Simulation summary

## tetragonal Co4Al [I4/m]
r²SCAN results
V/N: 11 Å^3/atom

## monoclinic TaMnSi2 [P21/m], treated as non-magnetic
r²SCAN results
V/N: 14 Å^3/atom

## cubic Li2CdGe [F-43m]
r²SCAN results
V/N: 17 Å^3/atom

## SrV3Si2 [P2/m]
r²SCAN results
V/N: 18 Å^3/atom

## monoclinic Zr2Ge3 [C2/c]
r²SCAN results
V/N: 19 Å^3/atom

## FeZnGa [C2/m]
r²SCAN results
V/N: 14 Å^3/atom

## orthorhombic FeAlGe2 [Cmmm]
r²SCAN results
V/N: 16 Å^3/atom

## Ba2CaC6O6N6 [R-3]
r²SCAN results
V/N: 12 Å^3/atom
experiment: volume = 12.32 Å³/atom (153 K, diffraction)

## hexagonal AuIn2GaO5 [P63/mmc]
r²SCAN results
V/N: 13 Å^3/atom

## triclinic Mn3O5 [P-1]
r2SCAN+U results
V/N: 10 Å^3/atom

## monoclinic RhZrTe4 [C2/m]
r2SCAN+rVV10 results
V/N: 28 Å^3/atom

## tetragonal Nb2N3 [P-4m2]
r2SCAN+rVV10 results
V/N: 10 Å^3/atom

## MgSi2P2S2 [Fdd2]
r²SCAN results
V/N: 21 Å^3/atom

## BaSrAuN [Cmcm]
r2SCAN+rVV10 results
V/N: 25 Å^3/atom

## tetragonal Mn2FeCo [P4mm]
r²SCAN results
V/N: 12 Å^3/atom

## triclinic Y2TaS5 [P-1]
r2SCAN+rVV10 results
V/N: 23 Å^3/atom